Calculated properties

Formula & Space group & System & Theory & Remark & Result & lab value \\
\hline
orthorhombic Zr$_{2}$NbO$_{6}$ & Immm, #71 & - & GGA-PBEsol & - & density 6.467 g/cm³; mean distance to the nearest neighbour 2.161 Å; lattice constant a 3.562 Å; lattice constant b 5.008 Å; lattice constant c 10.69 Å; mean distance from the Nb site to its 8 nearest neighbours 2.154 Å & - \\
monoclinic TaMo$_{2}$Cu$_{2}$Al$_{6}$ & Cm, #8 & biaxially strained by +1.6% in the (001) plane & PET-OMat-S (machine-learned potential) & - & energy relative to the unstrained cell 3.625 meV/atom; mean in-plane stress, positive in tension 2.405 GPa & - \\
HfNI & - & sheet & optB88-vdW & - & calculated smallest direct gap 2.199 eV & - \\
tetragonal Sc$_{2}$V$_{2}$GeSi & P4mm, #99 & -1% uniaxial strain parallel to [100] & PET-OMat-S (machine-learned potential) & - & volume 17 Å³/atom & - \\
cubic PbHfO$_{3}$ & - & - & GGA-PBEsol & - & Poisson's ratio (Hill average) 0.281; longitudinal speed of sound in a polycrystal 5.418 km/s; transverse speed of sound in a polycrystal 2.988 km/s; elastic Debye temperature 412.8 K & - \\
TaNbSe5 & P2/m & - & GGA-PBEsol & - & volume 28 Å³/atom & - \\
tetragonal SrInVO$_{4}$ & I4mm, #107 & - & rSCAN & - & density of states within about 0.2 eV of the Fermi level 0.241 states/eV per atom & - \\
hexagonal BaLa$_{3}$As$_{3}$S & P$\bar{6}$m2, #187 & - & PET-OMat-S (machine-learned potential) & without LO-TO splitting & highest zone-center phonon 227 cm-1 & - \\
L10 NiFe & P4/mmm & started as Cmmm & LDA & - & density of states within about 0.2 eV of the Fermi level 0.674 states/eV per atom; mean Fermi velocity 4.305 10⁵ m/s; spin polarisation near the Fermi level -12.27 %; largest spin moment on one atom 2.410 μB; energy relative to the P4mm structure -21.35 meV/atom & Fe0.5Ni0.5 (alloy, Fm-3m): ordered moment = 2.54 μB (single crystal, for Fe, 300 K, disordered, neutron scattering) \\
SnGeO4 & F-43m & - & GGA-PBE & - & density 2.806 g/cm³; mean distance to the nearest neighbour 1.768 Å; lattice constant a 8.455 Å; mean distance from the Sn site to its 4 nearest neighbours 1.924 Å & - \\
orthorhombic GeO$_{2}$ & Fddd, #70 & - & PBE+D3 & - & volume 17 Å³/atom & GeO2 (P42/mnm): volume = 9.26 Å³/atom (diffraction) \\
CoSi & Fm-3m & - & GGA-PBE & - & density of states within about 0.2 eV of the Fermi level 0.787 states/eV per atom; mean Fermi velocity 4.121 10⁵ m/s; energy relative to the P213 structure 700.2 meV/atom & - \\
L21 AuAgZn$_{2}$ & - & biaxially strained by +2.4% in the (001) plane, cell otherwise fixed & SevenNet-l3i5 (machine-learned potential) & - & energy relative to the unstrained cell 11.26 meV/atom; mean in-plane stress, positive in tension 4.357 GPa & - \\
Zn3Cd4SeTe6 & Cm & - & PBE+D3 & - & hole mass (harmonic mean over directions) 0.182 m_e & - \\
monoclinic TaNb$_{2}$VO$_{10}$ & Pm, #6 & biaxially strained by -0.75% in the (001) plane & GGA-PBEsol & - & longest distance from V to its first shell of neighbours 2.043 Å; strain normal to the (001) plane 0.644 % & - \\
trigonal In$_{3}$GaSe$_{3}$S & P3m1, #156 & - & GW (G₀W₀@PBE) & - & calculated band gap 1.1 eV & - \\
rhombohedral CdZn$_{2}$Sc$_{2}$O$_{6}$ & R3m, #160 & - & SevenNet-0 (machine-learned potential) & - & lowest optical phonon at the zone centre (negative if imaginary) 46.19 cm⁻¹ & - \\
Zn4ZrP2Bi2 & P4/mmm & - & MACE-MPA-0 (machine-learned potential) & - & elastic constant C44 16.71 GPa & - \\
La2FeAlO6 & P4/mmm & - & GGA-PBE & - & magnetic moment 0.2 μB/atom & - \\
GaAl2P3 & Cm & +1.5% uniaxial strain along [001] & GGA-PBE & - & longest distance from Ga to its first shell of neighbours 2.416 Å; mean transverse strain -0.265 % & - \\
cubic MgLiSn & F$\bar{4}$3m, #216 & - & PET-OMAD-S (machine-learned potential) & - & volume 21 Å³/atom & - \\
monoclinic La$_{2}$NiSnO$_{6}$ & P2$_{1}$/c, #14 & biaxially strained by +0.5% in the (001) plane & r²SCANh & - & magnetic moment 0.2 μB/atom & - \\
orthorhombic CuSn$_{3}$O$_{4}$ & Fmm2, #42 & - & rev-vdW-DF2 & - & magnetic moment 0.0 μB/atom & - \\
monoclinic ordered Al$_{1.5}$Ga$_{0.5}$O$_{3}$ & Cm, #8 & biaxially strained by +3% in the (010) plane & r²SCAN & - & volume 10 Å³/atom & - \\